Simulation summary

According to DFT (r2SCAN), the sodium indium gallium oxide Na3In2GaO6 (P-31m) (-2% uniaxial strain along [0001]) has a static dielectric constant κ of 10.
At the DFT (r2SCAN) level, the sodium platinum selenide Na2PtSe2 (Cmc2_1) shows a static dielectric constant κ of 12.
At the DFT (r2SCAN) level, YSeO3F (P2_1/m) (-0.75% uniaxial strain along [100]) shows a static dielectric constant κ of 8.
At the DFT (r2SCAN) level, the potassium silver phosphide K3Ag3P2 (R-3m) (on the lattice of K3Ag3As2) shows a static dielectric constant κ of 14.
At the r2SCAN+D3(BJ) level, wolframite-type magnesium tungstate (+3.38% shear strain between [100] and [010]) shows a static dielectric constant κ of 13. As measured, unstrained MgWO4 (P2/c) has a static permittivity of 18 (298 K, eps22 component, 5-500 kHz).
According to DFT (r2SCAN), the cesium lithium zinc selenide CsLiZnSe2 (I-4m2) has a static dielectric constant κ of 9.
According to r2SCAN+D4, the strontium thorium chloride SrThCl6 (R-3) (+1.5% shear strain between [11-20] and [0001]) has a static dielectric constant κ of 7.
At the DFT (PBEsol) level, the sodium lead sulfide Na2Pb2S3 (C2/m) (+1.5% uniaxial strain along [001]) shows a static dielectric constant κ of 37.
According to r2SCAN+D3(BJ)-ATM, BaRhO6I (P312) has a static dielectric constant κ of 10.
At the DFT (PBEsol) level, OsTeSe (Pmn21) (remark: doubtful) shows a static dielectric constant κ of 26.
According to DFT (r2SCAN), LaLuO3 (Pnma) (-1% biaxial strain in the (001) plane) has a static dielectric constant κ of 32. When unstrained LaLuO3 (perovskite, Pnma) is measured, the static permittivity is 22 (single crystal).
At the DFT (r2SCAN) level, the potassium aluminum telluride KAlTe2 (C2/c) shows a static dielectric constant κ of 8.
At the DFT (r2SCAN) level, delafossite CuAlO2 (R-3m) (+1% biaxial strain in the (10-10) plane) shows a static dielectric constant κ of 9. Experimentally, unstrained CuAlO2 (R-3m) has a static permittivity of 9.3 (single crystal, in the basal plane, infrared reflectance and fringe fit).
According to r2SCAN+D3(BJ)-ATM, RbPdO6Br (P312) has a static dielectric constant κ of 8.
According to DFT (LDA), α-magnesium sesquicarbide has a static dielectric constant κ of 11.
At the DFT (PBEsol) level, the cesium beryllium chloride CsBeCl3 (C2/m) shows a static dielectric constant κ of 6.
At the DFT (r2SCAN) level, RbLiCdS2 (I-4m2) shows a static dielectric constant κ of 10.
According to DFT (PBEsol), CaPtAs2O8 (C2/m) has a static dielectric constant κ of 15.
According to DFT (PBEsol), SrBa3S4 (P4/mmm) has a static dielectric constant κ of 15.
At the DFT (r2SCAN) level, K2MgH3F (Immm) (+2% biaxial strain in the (001) plane, other dimensions held) shows a static dielectric constant κ of 8.
According to DFT (r2SCAN), AgHgPSe4 (Pc) has a static dielectric constant κ of 14.
According to DFT (PBEsol), ordered Al0.8Ga0.2N (Immm) (-3.6% biaxial strain in the (001) plane, other dimensions held) has a static dielectric constant κ of 17.
According to DFT (r2SCAN), ordered Al0.75Ga0.25P (Amm2) has a static dielectric constant κ of 10.
At the DFT (PBEsol) level, the bismuth rhodium fluoride BiRhF6 (R-3) shows a static dielectric constant κ of 9.